Calculated properties

Crystal & Space group & Case & Functional & Remark & Result & observed \\
\hline
monoclinic MgZnSe2 & No. 8 & (100) biaxial strain, ε∥ = +1.6%, ε⊥ = 0 & LAK & - & electron band mass 0.19 m0 & - \\
Pb3ZrTi2O9 & P4/mmm & - & LDA & - & ΔEf -2.7 eV/atom & - \\
Na6SbBi & P-6m2 & - & PBEsol & - & ΔEf -0.4 eV/atom & - \\
tetragonal Ca2TiMnO6 & No. 123 & - & r²SCAN & not the ground state; doubtful & electronic density of states near the Fermi level (within about 0.2 eV) 0.045 states/eV per atom; spin polarization near the Fermi level -27.99 % & - \\
orthorhombic V12AlSn3 & No. 47 & 5 GPa & r²SCAN & - & a 4.871 Å; b-axis length 4.887 Å; cell length c 9.637 Å; volumetric mass density 7.199 g/cm³; mean nearest-neighbour (NN) spacing 2.456 Å; minimum distance from V to its nearest neighbors 2.246 Å & - \\
orthorhombic CsMnPdF5 & No. 74 & - & PBE+U & - & net magnetization 0.0 μ_B/atom & - \\
GdBi & Fm-3m & -1.6% biaxial strain in the (111) plane & PBEsol & doubtful: the average over energy may be far from the value at the Fermi level itself, and can even change the other way & electronic density of states near the Fermi level (within about 0.2 eV) 0.183 states/eV per atom; mean magnitude of the group velocity on the Fermi surface 4.540 10⁵ m/s; spin polarization near the Fermi level -2.49 % & - \\
double perovskite Ba2NiMoO6 & - & - & PBE & - & highest spin moment of any atom 1.569 μB & ordered moment 2.04 μB (for Ni, by neutron diffraction, on a powder) \\
W2Mo2S7Se & Cm & - & PBE+D3(BJ) & - & a 25.01 Å; b-axis length 3.168 Å; cell length c 5.484 Å; volumetric mass density 6.761 g/cm³; mean nearest-neighbour (NN) spacing 2.411 Å; conventional unit-cell parameter β 102.6 degrees & - \\
tetragonal lithium hexafluoromanganate(IV) & No. 136 & under biaxial strain of -0.8% in the (001) plane & RPBE & - & directionally averaged hole effective mass (harmonic mean) 6.121 m0; highest spin moment of any atom 2.644 μB & - \\
cubic Ta6PbSn & No. 200 & - & PET-OMAD-S (machine-learned potential) & - & bulk elastic modulus 177 GPa & - \\
YSc2N3 & I4/mmm & - & PW91 & - & ΔEf -2.1 eV/atom & - \\
monoclinic MnNiCl2I2 & No. 8 & +2.4% [001] uniaxial strain & LDA & - & net magnetization 1.1 μ_B/atom & - \\
monoclinic Hf5NbC6 & No. 12 & under biaxial strain of -1% in the (001) plane & MACE-MPA-0 (machine-learned potential) & - & atomic volume 12 Å3/atom & - \\
monoclinic In2Al2GaN5 & No. 5 & - & PBE & - & atomic volume 13 Å3/atom & - \\
cubic Li2AgTl & No. 225 & - & r²SCAN & - & ΔEf -0.2 eV/atom & - \\
cubic thorium dodecaboride & No. 225 & 2.5 GPa & PBEsol & without LO-TO splitting & maximum zone-center phonon frequency (no LO-TO splitting) 983 cm^-1 & - \\
rhombohedral KSbS2 & No. 166 & - & LDA & - & C33 78.01 GPa; C44 34.66 GPa; Poisson's ratio νH in the Hill approximation 0.269; aggregate compressional wave velocity VP 4.823 km/s; isotropic aggregate VS 2.711 km/s; Debye temperature derived from elastic moduli 308.1 K & - \\
wurtzite zinc telluride & - & - & r²SCAN & - & wavenumber of the lowest-lying optical phonon at the Brillouin zone centre (negative if imaginary) 43.37 cm^-1 & - \\
beta1-NiZn & P4/mmm & - & PBEsol & - & volumetric mass density 8.947 g/cm³; mean nearest-neighbour (NN) spacing 2.486 Å; a 2.663 Å; cell length c 3.248 Å; mean bond length between the Ni site and its 12 nearest neighbours 2.545 Å & a = 2.747, c = 3.19 Å (β1, CuAu (L1_0) type, at 50 at.% Ni, X-ray diffraction) \\
monoclinic Co2PdNiGe4 & No. 6 & - & vdW-DF-cx & - & ΔEf -0.3 eV/atom & - \\
Ta2NbRu3 & P4/mmm & +2.25% shear strain between [100] and [001] & revPBE & - & electronic density of states near the Fermi level (within about 0.2 eV) 0.744 states/eV per atom & - \\
Na4AsI & I4/mmm & - & PBE & - & calculated band gap 0.0 eV & - \\
dolomite CaMgC2O6 & R-3 & -1.2% biaxial strain in the (0001) plane & PET-OMAD-S (machine-learned potential) & - & energy difference ΔE with respect to the unstrained lattice 1.970 meV/atom; average in-plane stress (tensile positive) -2.439 GPa & - \\
orthorhombic AlB5N6 & No. 38 & - & LDA & doubtful & directionally averaged hole effective mass (harmonic mean) 1.148 m0 & - \\
trigonal In2AlSb3 & No. 156 & - & SevenNet-l3i5+D3(BJ) (machine-learned potential) & - & C44 11.32 GPa; Poisson's ratio νH in the Hill approximation 0.365; empirical Vickers hardness estimate 1.991 GPa; aggregate compressional wave velocity VP 3.443 km/s; isotropic aggregate VS 1.589 km/s; Debye temperature derived from elastic moduli 166.2 K & - \\
hexagonal ScCo3B2 & No. 191 & - & WC & - & electronic density of states near the Fermi level (within about 0.2 eV) 0.552 states/eV per atom & - \\
trigonal WAsBr & No. 164 & - & PBE+D3(BJ) & - & atomic volume 20 Å3/atom & - \\
monoclinic HfZrS4 & No. 12 & (100) biaxial strain, ε∥ = +1%, ε⊥ = 0 & PBE+D3(BJ) & - & mean nearest-neighbour (NN) spacing 2.547 Å; minimum distance from Hf to its nearest neighbors 2.542 Å; longest Hf–neighbour distance in the first coordination sphere 2.546 Å & - \\
Pt3Pd2Ni2 & R3m & - & r²SCAN & - & net magnetization 0.4 μ_B/atom & - \\
Ru3RhAl4 & P4/mmm & P4/mmm order with 50% unlike pairs & PBEsol & - & atomic volume 13 Å3/atom & - \\
SrCdZnAs2 & P3m1 & +1% biaxial strain in the (0001) plane & PBEsol & - & lattice strain Δd/d0 of the (0001) planes -0.736 % & - \\